When TaMoCN (P3m1) is calculated with SevenNet-l3i5 (machine-learned potential), the mean atomic volume is 11.1 Å^3/atom. When the niobium molybdenum nitride NbMoN2 (Pmm2) is calculated with DFT (LDA), the average DOS within approximately ±0.2 eV of the Fermi level is 0.382 states/eV per atom, the mean Fermi speed is 4.644 10⁵ m/s, the polarization-averaged intraband plasma energy is 4.964 eV and the orientationally averaged ρλ figure of merit is 10.55 10⁻¹⁶ Ω m². When aluminum antimonide (F-43m) (at 2 GPa) is calculated with PET-OMAD-S (machine-learned potential), the longitudinal wave velocity of the polycrystalline aggregate is 4.786 km s⁻¹, the transverse elastic wave velocity in the polycrystal is 2.610 km s⁻¹ and the Debye temperature from elastic constants is 285.1 K. In the lab, AlSb (F-43m) at ambient pressure shows a longitudinal speed of sound of 4.91 km/s, a transverse speed of sound of 2.84 km/s and a Debye temperature of 292 K (referred to 0 K). When the Ta-Ru-Cu compound Ta2RuCu (I4/mmm) is calculated with PET-OMAD-S (machine-learned potential), the mean atomic volume is 15.0 Å^3/atom. We ran DFT-r2SCAN on anti-NiAs-type niobium mononitride and found that its mean atomic volume is 10.7 Å^3/atom. When NbN (P63/mmc) is measured, the volume is 10.55 Å³/atom (diffraction). We ran PET-OMAD-S (machine-learned potential) on InAl2P2Sb (I-4m2) and found that its heat of formation is -0.26 eV per atom. We ran PET-MAD-S 1.6 (machine-learned potential) on dicalcium silicide (Fm-3m) and found that its isotropic average of the lattice thermal conductivity tensor at 300 K is 8.553 W/(m·K) and its mean phonon thermal conductivity κ_ph at 300 K, excluding phonon-isotope scattering is 8.799 W/(m·K). When Cu3AsS4 (I-42m) is calculated with PET-MAD-S 1.6 (machine-learned potential) (remark: without LO-TO splitting), the highest Γ-point phonon frequency is 321 1/cm. We ran PET-OMat-S (machine-learned potential) on MgZnO2 (P3m1) (remark: without LO-TO splitting) and found that its highest Γ-point phonon frequency is 517 1/cm. We ran DFT-PBEsol on SnSiO4 (I-4) (-1.2% uniaxial strain along [001]) (remark: doubtful) and found that its hole effective mass (harmonic mean over directions) is 4.384 m_e. When bcc niobium metal (at 6 GPa) is calculated with DFT-PBE, the average DOS within approximately ±0.2 eV of the Fermi level is 1.521 states/eV per atom, the mean Fermi speed is 5.606 10⁵ m/s, the polarization-averaged intraband plasma energy is 9.280 eV and the orientationally averaged ρλ figure of merit is 3.893 10⁻¹⁶ Ω m². Measurements on Nb (Im-3m) at ambient pressure find a plasma energy of 7.21 eV (from infrared Drude fit, optical) and a product of resistivity and mean free path of 3.7 10⁻¹⁶ Ω m² (the empirical constant of Goodman and Kuhn). We ran PET-OMAD-S (machine-learned potential) on hexagonal close-packed ruthenium metal (at 4.5 GPa) (remark: without LO-TO splitting) and found that its highest Γ-point phonon frequency is 264 1/cm. We ran DFT-PBEsol on the scandium aluminum nitride ScAlN2 (R-3m) and found that its mass density is 4.259 g/cm3, its average nearest-neighbor distance is 2.121 Å, its unit-cell parameter a is 3.023 Å, its c-axis lattice parameter is 29.54 Å and its mean bond length between the Al site and its 6 nearest neighbours is 2.087 Å. We ran DFT-PBEsol on Cu2O (Pn-3m) (at 8 GPa) and found that its mean atomic volume is 12.0 Å^3/atom. As measured, Cu2O (Pn-3m) at ambient pressure has a volume of 12.96 Å³/atom (diffraction). We ran DFT-r2SCAN on the tantalum titanium carbide Ta2TiC3 (P-3m1) and found that its average DOS within approximately ±0.2 eV of the Fermi level is 0.306 states/eV per atom. We ran DFT-PBEsol on K (Fm-3m) and found that its electron-phonon coupling parameter is 0.112 and its mean free path l_e of conduction electrons at 300 K is 42.72 nm. Experimentally, K (Im-3m) has an electron–phonon coupling constant of 0.11 (point-contact (transport-like) lambda, free-electron model, point-contact spectroscopy). When the lithium zinc fluoride LiZnF3 (Pm-3m) is calculated with DFT-PBEsol (remark: doubtful), the hole effective mass (harmonic mean over directions) is 1.158 m_e. When NaCl-type cadmium telluride is calculated with DFT (LDA), the average DOS within approximately ±0.2 eV of the Fermi level is 0.505 states/eV per atom and the mean Fermi speed is 5.517 10⁵ m/s. We ran HSE06@PBE on the Li-Ba-Bi compound LiBaBi (P63/mmc) (on the lattice of LiBaSb) and found that its calculated band gap is 0.93 eV. When hcp metallic lithium (P63/mmc) (+3% uniaxial strain along [0001], other dimensions held) is calculated with MEAM (force field), the energy difference ΔE with respect to the unstrained lattice is 1.519 meV atom⁻¹ and the σ_uniaxial (tensile > 0) is 0.753 GPa. We ran rev-vdW-DF2 on Li4ICl3 (Pm-3m) (remark: doubtful: it includes the strain energy of another functional's geometry) and found that its enthalpy of mixing ΔH_mix from the Fm-3m end members LiCl and LiI is 74.06 meV atom⁻¹. When the indium aluminum arsenide In2AlAs3 (Imm2) is calculated with DFT (LDA) (remark: doubtful: the gap is so narrow that the bands may be inverted), the electron band mass is 0.02 m_e. We ran GW (G0W0@PBE) on B1 rubidium fluoride (at 1 GPa) and found that its calculated E_g^dir is 9.283 eV. As measured, RbF (rock salt, Fm-3m) at ambient pressure has a band gap of 10.3 eV (mostly low-temperature values). When γ-TiAl (P4/mmm) (1 + 1 superlattice) is calculated with DFT-r2SCAN, the phonon-limited basal-plane resistivity at 300 K is 14.53 μΩ·cm, the phonon contribution to the c-axis resistivity at 300 K is 26.20 μΩ·cm, the electron-phonon coupling parameter is 0.383 and the mean free path l_e of conduction electrons at 300 K is 6.123 nm. In experiments on TiAl (phase not stated), the resistivity is 48.5 μΩ cm (fused sample). We ran DFT (LDA) on Mg3NF3 (Pm-3m) (+2.4% biaxial strain in the (111) plane, other dimensions held) and found that its energy difference ΔE with respect to the unstrained lattice is 10.46 meV atom⁻¹ and its half-trace of the in-plane stress tensor (compression negative) is 6.724 GPa. When LuTl3 (Pm-3m) is calculated with DFT-PBEsol, the bulk modulus is 56 GPa. We ran DFT-PBEsol on MgO (Fm-3m) and found that its C44 is 144.2 GPa, its VRH Poisson's ratio is 0.186, its longitudinal wave velocity of the polycrystalline aggregate is 9.528 km s⁻¹, its transverse elastic wave velocity in the polycrystal is 5.915 km s⁻¹ and its Debye temperature from elastic constants is 920.9 K. Measurements on MgO (Fm-3m) find a C44 of 155 GPa (periclase, single crystal, 298 K, adiabatic), a Poisson's ratio of 0.183 (rock salt, 300 K, Hill average from single-crystal constants, ultrasonic pulse), a longitudinal speed of sound of 9.7 km/s (periclase, 298 K, VRH aggregate from single-crystal moduli), a transverse speed of sound of 6.049 km/s (rock salt, 300 K, Hill average from single-crystal constants, ultrasonic pulse) and a Debye temperature of 946 K (periclase, single crystal). When hcp Y (P63/mmc) (+1.5% biaxial strain in the (11-20) plane) is calculated with MACE-MPA-0 (machine-learned potential), the mean atomic volume is 33.1 Å^3/atom. Experiment gives unstrained Y (P63/mmc) a volume of 33.18 Å³/atom (diffraction). We ran DFT-r2SCAN on HfTiC (R3m) and found that its mean atomic volume is 14.7 Å^3/atom. We ran DFT-r2SCAN on rock-salt hafnium monocarbide (Fm-3m) and found that its heat of formation is -1.18 eV per atom. Experiment gives HfC (Fm-3m) a formation enthalpy of -52.3 kcal/mol (298 K). When cubic rubidium telluride is calculated with PET-OMAD-S (machine-learned potential), the VRH shear modulus G is 5.93 GPa, the VRH Young's modulus is 15.34 GPa, the C11 is 21.12 GPa, the C12 is 8.04 GPa, the C44 is 5.55 GPa and the VRH Poisson's ratio is 0.294. We ran DFT-PBEsol on B11 ZrAg (P4/nmm) and found that its mean atomic volume is 19.4 Å^3/atom. In the lab, it shows a volume of 19.85 Å³/atom (diffraction).